Within LAK, AlB4N3P2 in R3m (-1% biaxial strain in the (0001) plane) is found to have a calculated smallest direct gap of 1.732 eV.

MgCN2 in R-3m (at 12 GPa) was studied in HSE06@PBE, where its calculated smallest direct gap equals 6.217 eV.

When CdZn3Se4 (alloy, F-43m) is measured, the band gap is 2.46 eV (film, 15 K, photoluminescence). Within DSH, CdZn3Se4 in Pm (on the lattice of MgZn3Se4) is found to have a calculated smallest direct gap of 2.691 eV.

RbPt2Se3 in R-3m was studied in r²SCANh, where its calculated smallest direct gap equals 1.690 eV.

In experiments on ZnSiAs2 (I-42d), the smallest direct gap is 2.13 eV (300 K, A transition, electroreflectance). Within HSE06 hybrid DFT, chalcopyrite ZnSiAs2 is found to have a calculated smallest direct gap of 1.769 eV.

Measurements on unstrained Cu2SiS3 (Cc) find a band gap of 2.56 eV (powder). Cu2SiS3 in Cmc2_1 (+2% uniaxial strain along [100], other dimensions held) was studied in HSE06 hybrid DFT, where its calculated smallest direct gap equals 2.780 eV, its energy relative to the unstrained cell equals 2.688 meV/atom and its uniaxial stress, positive in tension equals 2.370 GPa.

AlPO4 in Cmmm was studied in HSE12, where its calculated smallest direct gap equals 5.896 eV.

Al3NbO7 in Cmcm was studied in B3LYP, where its calculated smallest direct gap equals 2.793 eV, its shear modulus (Hill average) equals 61.53 GPa, its Young's modulus (Hill average) equals 155.9 GPa, its Poisson's ratio (Hill average) equals 0.267, its longitudinal speed of sound in a polycrystal equals 7.546 km/s and its transverse speed of sound in a polycrystal equals 4.255 km/s.

Within TASK, InGa2As3 in Imm2 is found to have a calculated smallest direct gap of 1.044 eV.

CaMg5Sb4 in P-3m1 (on the lattice of CaMg5As4) was studied in PBE0, where its calculated smallest direct gap equals 2.794 eV.

AgCuIn2Te4 in I-42m (+1% biaxial strain in the (001) plane) was studied in r2SCAN meta-GGA, where its calculated smallest direct gap equals 0.181 eV.

Within M08-HX, ordered Cd0.2Zn0.8Se0.8Te0.2 in R3m (+1.6% biaxial strain in the (11-20) plane, other dimensions held) is found to have a calculated smallest direct gap of 3.038 eV.

ordered CdS0.8Se0.2 in Cm (+4.5% uniaxial strain along [010]) was studied in r2SCAN meta-GGA, where its calculated smallest direct gap equals 1.301 eV.

MgTlO6I in P312 was studied in HLE17, where its calculated smallest direct gap equals 1.136 eV.

Ba2SrWO6 in Fm-3m (on the lattice of Ba2SrSeO6) was studied in r²SCAN+D3(BJ)-ATM, where its calculated smallest direct gap equals 3.487 eV.

Within DFT (PBEsol), In2AlBN4 in I-4 (-1% uniaxial strain along [110]) is found to have a calculated smallest direct gap of 1.519 eV.